r2SCAN meta-GGA predicts that the neutral As self-interstitial in Sr2Pd3AsP2 (Immm, orthorhombic) (32-atom cell) has a density of electronic states g(E) within roughly 0.4 eV on either side of the Fermi level of 0.313 states/eV per atom. r2SCAN meta-GGA gives a sheet of YFeF6 an electron affinity (EA) of 5.99 eV. DFT (PBEsol) predicts that Ti2Ta2C3 (P-1, triclinic) has an average volume per atom of 11.8 A^3/atom. DFT (PBEsol) predicts that a neutral Th vacancy in Rb2ThCl2I4 (C2/m) (36-atom cell) has a computed largest energy gap near the Fermi level of 1.687 eV and a computed gap between the highest occupied and lowest unoccupied levels of 1.687 eV. r2SCAN meta-GGA predicts that the (100) surface of TaNbSe8 (P422) (5.9 Å film) has a γ_surf of 0.06 J m-2. r²SCAN+SOC predicts that Nb6WRh (100) (I4/mmm, tetragonal) (9.1 Å film) has a density of electronic states g(E) within roughly 0.2 eV on either side of the Fermi level of 0.935 states/eV per atom. SevenNet-l3i5 (machine-learned potential) predicts that SrAuBi (F-43m) has a shear modulus (VRH average) of 4.01 GPa, a Young's modulus E in the Hill approximation of 11.70 GPa, an elastic tensor component C11 of 62.23 GPa, an elastic tensor component C12 of 38.07 GPa, an elastic tensor component C44 of 1.49 GPa and an isotropic Poisson ratio (VRH) of 0.458. r2SCAN meta-GGA predicts that Sb substituting for Se (site 4 of 6) in a sheet of PdZrWSe6 (1 in 18) has a lattice constant a of 3.441 Å, a lattice parameter b of 19.06 Å, a thickness d from the bottommost to the topmost atom of 4.281 Å and a relative change in area per atom of 0.200 %. r²SCAN+SOC predicts that Sc4HfAl2 (10-11) (R-3m, rhombohedral) (8.2 Å film) has an E_vac − EF of 2.88 eV. PET-OMat-S (machine-learned potential) predicts that a neutral Co vacancy in TiNbMoCo (F-43m) (32-atom cell, from the pure elements) has a defect formation energy of 2.48 eV. DFT (PBEsol) predicts that a neutral In vacancy (site 1 of 2) in Cu2In2SiS6 (Cc) (44-atom cell) has a computed largest energy gap near the Fermi level of 0.318 eV and a computed gap between the highest occupied and lowest unoccupied levels of 0.000 eV. DFT (PBEsol) predicts that Ni2B (001) (Pnma, orthorhombic) (6.2 Å film) has a γ_surf of 2.50 J m-2. SevenNet-0 (machine-learned potential) predicts that TiVO4 (C222_1, orthorhombic) has a lowest q = 0 optical phonon frequency ν_opt (minus sign if imaginary) of -76.63 1/cm. PET-OMat-S (machine-learned potential) gives Mg3Hf2ZrN6 (C2/m, monoclinic) a bulk modulus K of 177 GPa. r2SCAN meta-GGA gives a neutral Pt vacancy (site 2 of 2) in Pt4Cu3 (R3) (28-atom cell, Cu-rich) a defect formation energy of 1.06 eV. r²SCAN+D3(BJ)-ATM gives CdZn3Se2Te2 (11-20) (P3m1, trigonal) (8.4 Å film) an electron affinity (EA) of 3.53 eV. r2SCAN meta-GGA gives neutral Cu on the Ga site in ZrCuGa (Imm2, orthorhombic) (24-atom cell) an average outward displacement of the defect's nearest neighbors of 0.004 Å and a maximum host-atom displacement of 0.101 Å. PBEsol+SOC gives Cd substituting for Tl in KTl2TaSe4 (I-42m) (25% Cd) (remark: doubtful) a total magnetic moment per cell of 0.264 μB, a largest atomic spin magnetic moment of 0.065 μB and a maximum magnitude of the site-projected orbital moment of 0.006 μB. HSE06 hybrid DFT predicts that a film, in (11-20) orientation, of ZnAlPS (about 13 Å thick (on the ordered crystal's own axes), with N for the outermost P) has an ionization energy of 5.93 eV. r²SCANh predicts that Ag2Bi2O2SSe (P4mm, tetragonal) has a computed largest energy gap near the Fermi level of 1.333 eV and a computed gap between the highest occupied and lowest unoccupied levels of 1.333 eV. DFT (PBEsol) gives the (110) surface of Ti5In4Ga (P4/mmm) (4.1 Å film) a γ_surf of 1.51 J m-2. HISS gives Ni2In-type MnCoGe a density of electronic states g(E) within roughly 0.4 eV on either side of the Fermi level of 0.273 states/eV per atom, a DOS spin polarization near EF of -26.54 % and a largest atomic spin magnetic moment of 4.033 μB. Measurements on MnCoGe (P63/mmc) find an ordered moment of 2.4 μB (hexagonal Ni2In-type, for Mn, NMR). r2SCAN meta-GGA gives a neutral vacancy on the Ga sublattice (site 2 of 3) in Y2PtGa8 (P4/mmm, tetragonal) (33-atom cell) an average outward displacement of the defect's nearest neighbors of -0.037 Å and a maximum host-atom displacement of 0.109 Å. vdW-DF predicts that neutral Mo on the W site (site 2 of 2) in TaW2MoS8 (Cm, monoclinic) (24-atom cell) has a density of electronic states g(E) within roughly 0.4 eV on either side of the Fermi level of 0.262 states/eV per atom.